First-principles data

CsBa2PBr2 (space group P-6m2) by LDA → lattice constant a 4.495 Å, lattice constant c 12.57 Å, density 4.518 g/cm³, mean distance to the nearest neighbour 3.284 Å
Pb5CdTe6 (space group C2/m) by PBEsol → lattice constant a 7.793 Å, lattice constant b 13.51 Å, lattice constant c 7.818 Å, density 8.193 g/cm³, mean distance to the nearest neighbour 3.114 Å, β of the conventional cell 109.5 °
SnGe5C2 (space group P3m1) by rev-vdW-DF2 → lattice constant a 3.504 Å, lattice constant c 27.66 Å, density 5.713 g/cm³, mean distance to the nearest neighbour 2.195 Å
GeSi3O8 (space group Immm), -0.75% biaxial strain in the (001) plane by PBEsol → lattice constant a 5.431 Å, lattice constant b 5.945 Å, lattice constant c 6.052 Å, density 4.842 g/cm³, mean distance to the nearest neighbour 1.772 Å, shortest distance from Ge to its first shell of neighbours 1.846 Å
Hf2TaNbC4 (space group C2/m), biaxial ε∥ = +1.5%, (001) plane by r2SCAN → lattice constant a 10.85 Å, lattice constant b 3.259 Å, lattice constant c 5.527 Å, density 11.72 g/cm³, mean distance to the nearest neighbour 2.257 Å, shortest distance from Ta to its first shell of neighbours 2.239 Å
ZrGeSi (space group C2/c), -2.4% uniaxial strain parallel to [001] by PBEsol → lattice constant a 5.128 Å, lattice constant b 8.768 Å, lattice constant c 5.070 Å, density 6.370 g/cm³, mean distance to the nearest neighbour 2.652 Å, shortest distance from Ge to its first shell of neighbours 2.627 Å
AuHgPb8 (space group C222), biaxial ε∥ = -3%, (010) plane by PBE → lattice constant a 7.027 Å, lattice constant b 12.80 Å, lattice constant c 6.755 Å, density 11.24 g/cm³, mean distance to the nearest neighbour 3.005 Å, shortest distance from Hg to its first shell of neighbours 3.065 Å
SrCaGa2H2F8 (space group I4/mmm) by PBEsol → lattice constant a 7.494 Å, lattice constant c 6.614 Å, density 3.765 g/cm³, mean distance to the nearest neighbour 1.926 Å, shortest distance from F to its first shell of neighbours 1.929 Å, longest distance from F to its first shell of neighbours 1.929 Å
Sc4InB2N7 (space group Cm), biaxial ε∥ = +1%, (001) plane by PBE → lattice constant a 13.59 Å, lattice constant b 3.047 Å, lattice constant c 8.344 Å, density 4.106 g/cm³, mean distance to the nearest neighbour 1.872 Å, shortest distance from B to its first shell of neighbours 1.379 Å
GaAlN2 (space group P3m1), +0.5% uniaxial strain parallel to [1-100] by PBEsol → lattice constant a 3.157 Å, lattice constant c 5.091 Å, density 4.729 g/cm³, mean distance to the nearest neighbour 1.910 Å, shortest distance from Al to its first shell of neighbours 1.899 Å, longest distance from Al to its first shell of neighbours 1.909 Å
Sr2ZrRuO6 (space group P4/mmm) by r2SCAN (remark: not the ground state) → lattice constant a 4.055 Å, lattice constant c 8.088 Å, density 5.786 g/cm³, mean distance to the nearest neighbour 2.163 Å
Ba3BPO3 (space group P6_3/mmc) by PBEsol → lattice constant a 5.467 Å, lattice constant c 13.37 Å, density 4.815 g/cm³, mean distance to the nearest neighbour 2.129 Å [experiment: a = 5.502, c = 13.506 Å (diffraction)]
skutterudite LaOs4Sb12, under 6 GPa pressure by r2SCAN → lattice constant a 9.216 Å, density 10.02 g/cm³, mean distance to the nearest neighbour 2.652 Å, shortest distance from Os to its first shell of neighbours 2.601 Å, longest distance from Os to its first shell of neighbours 2.601 Å, change in volume -4.760 % [experiment: LaOs4Sb12 (Im-3) at ambient pressure: a = 9.303 Å (X-ray diffraction)]
ZrAs (space group Fm-3m) by PBEsol → lattice constant a 5.406 Å, density 6.984 g/cm³, mean distance to the nearest neighbour 2.703 Å [experiment: a = 5.434 Å (B1)]
EuPtCu12 (space group Fm-3c) by PBE+U → lattice constant a 11.77 Å
HfNbV2O8 (space group C2/m), biaxial ε∥ = +1.2%, (100) plane by PBE → lattice constant a 9.237 Å, lattice constant b 6.227 Å, lattice constant c 4.751 Å, density 6.092 g/cm³, mean distance to the nearest neighbour 2.000 Å, shortest distance from Nb to its first shell of neighbours 1.995 Å